First-principles data

DFT (PBEsol) gives the (110) surface plane of orthorhombic NbBiTe₄ (space group Imma) (5.7 Å film) a surface energy of 0.25 J/m².
DFT (r2SCAN) gives monoclinic Nb₃TaO₁₀ (space group Cm) (remark: doubtful: the cell and its end members may not have kept one structure) an energy of mixing from Ta2O5 and Nb2O5 in the Cmmm structure of -0.267 meV/atom.
SevenNet-l3i5 (machine-learned potential) gives a neutral Al monovacancy in beta1-AlCu₃ (32-atom cell, Al-rich) a formation energy of 2.00 eV.
PET-MAD-S 1.6 (machine-learned potential) gives the (11-20) surface of InSc2N3 (space group P3m1) (5.2 Å film) a surface energy of 1.68 J/m².
SevenNet-l3i5 (machine-learned potential) gives tetragonal YCaAsS (space group P4/mmm) a shear modulus (Hill average) of 36.83 GPa, a Young's modulus (Hill average) of 92.34 GPa, an elastic constant C11 of 108.4 GPa, an elastic constant C12 of 52.93 GPa, an elastic constant C13 of 26.70 GPa and an elastic constant C33 of 132.6 GPa.
DFT (PBEsol) gives InScO3 (space group C2/m) a formation energy of -2.58 eV per atom.
Measurements on FeSi (P213) find a smallest direct gap of 0.08 eV (single crystal, 4.2 K, infrared reflectivity and THz spectroscopy). SCAN predicts that epsilon-iron monosilicide has a calculated smallest direct gap of 0.434 eV.
Measurements on undoped Sn3N4 (γ, spinel, Fd-3m) find a band gap of 1.55 eV. PW91 predicts that a Ga-for-Sn substitution in β-tin nitride (space group P6₃/m) (1 in 12) has a calculated widest gap near the Fermi level of 0.232 eV and a calculated gap between filled and empty levels of 0.000 eV.
DFT-LDA gives HfZrP2Cl2 (space group Pm) (remark: doubtful) a hole mass (harmonic mean over directions) of 1.391 m_e.
DFT (PBE) predicts that a neutral Ta vacancy in Li2TaNbO6 (space group R3) (40-atom cell) has a mean outward shift of the defect site's first shell of neighbours of 0.312 Å and a largest shift of a host atom of 0.684 Å.
DFT (PBE) predicts that Na2CoFeF6 (space group C2/m) has a lattice constant a of 10.37 Å, a lattice constant b of 3.091 Å, a lattice constant c of 7.547 Å, a density of 3.772 g/cm³, a mean distance to the nearest neighbour of 2.118 Å and a β of the conventional cell of 90.42 °.
DFT-LDA gives InGaSc6N8 (space group Fmm2) (remark: doubtful: it includes the strain energy of another functional's geometry) a formation energy of -1.71 eV per atom.
PBE+D3(BJ) predicts that a two-dimensional crystal of rhombohedral BiSbSe₂Te (space group R3m) (2 layers) has a cleavage energy of 0.43 J/m².
DFT (r2SCAN) predicts that K2AlInTe4 (space group I-42m) has a highest zone-centre vibration of the computed cell of 303.8 cm⁻¹ and an energy of mixing from KInTe2 and KAlTe2 in the I4/mcm structure of 2.937 meV/atom.
revPBE predicts that a sheet of Tl4HF3 (remark: doubtful) has an electron affinity of 2.18 eV.
DFT-LDA predicts that rhombohedral Ta₂LiNaO₆ (space group R3) has a calculated widest gap near the Fermi level of 3.207 eV and a calculated gap between filled and empty levels of 3.207 eV.